the (010) NP-LaPtSn surface was studied in r2SCAN+rVV10, where its surface energy equals 1.23 J/m².
SrCoRuO₅ (strontium cobalt ruthenium oxide) [C2/c, No. 15] was studied in r2SCAN meta-GGA, where its formation energy equals -1.74 eV per atom.
Y₃AlO₆ (yttrium aluminum oxide) [Cmc2₁, No. 36] was studied in r2SCAN+rVV10, averaged at 300 K, where its mean hole mass equals 1.98 mₑ.
Within DFT-LDA, intermetallic Nd₄Mg₃Co₂ [P2/m, No. 10] (compare: elements) (remark: 4f levels left out) is found to have a calculated band gap in LDA of 0.00 eV.
The (103) surface of ThNi₂Ge₂ (thorium nickel germanide) [I4/mmm, No. 139] (spin polarization neglected) was studied in r2SCAN meta-GGA, where its surface energy equals 1.19 J/m².
Within GGA-PBEsol, Ta3AlC2 [P63/mmc] is found to have a volume of 13.0 Å³ per atom. As measured, it has a volume of 13.18 Å³/atom (293 K, diffraction).
Within r2SCAN meta-GGA, the (112̄6) surface of Ti₃N₂ (titanium nitride) [R3̄c, No. 167] is found to have a work function of 3.20 eV.
Within HSE06 hybrid DFT, NaInTe2 [Ibam] is found to have a calculated band gap of 1.58 eV.
Within an optimally tuned hybrid with spin-orbit coupling, ordered ZnSe₀.₈S₀.₂ [I4̄, No. 82] is found to have a calculated band gap of 3.11 eV. In the lab, ZnSe0.8S0.2 (P63mc) shows a band gap of 2.84 eV (nanostructure, UV-vis absorption edge).
Within the study of adsorption in HSE06+D4 (starting from r2SCAN's structures), the (101̄1) intermetallic Ca₂Rh₃Al surface [R3̄m, No. 166] is found to have an adsorption energy of H by HSE06+D4 of -0.85 eV, an adsorption energy of S by HSE06+D4 of -2.83 eV and an adsorption energy of H less that of S by HSE06+D4 of 1.98 eV.
AgIr2O6 [P-31m] was studied in r2SCAN meta-GGA, where its formation energy equals -0.63 eV per atom.
Within r2SCAN meta-GGA, Ba₃In₂O₆ (barium indium oxide) [I4/mmm, No. 139] is found to have a density of 6.40 g/cm³, an energy above competing phases of -16 meV/atom and a cohesive energy of 4.94 eV/atom.
Within r2SCAN+rVV10, Cs₃STe₂ [C2/m, No. 12] is found to have a magnetic moment of 0.00 μB per atom.
Within r2SCAN, from the Fermi surface, YCu6Al6 [Immm] is found to have a mean plasma frequency of 5.39 eV.
Within r2SCAN meta-GGA, the (111) surface of MgPt₅Si (magnesium platinum silicide) [P4/mmm, No. 123] is found to have a work function of 4.95 eV.
Within r2SCAN meta-GGA, Na₂Nb₄O₁₁ (sodium niobium oxide) [Cc, No. 9] is found to have a density of 4.77 g/cm³, an energy above competing phases of 6 meV/atom and a cohesive energy of 6.29 eV/atom. In experiments on Na2Nb4O11 (C2/c), the density is 4.75 g/cm³ (directly measured density).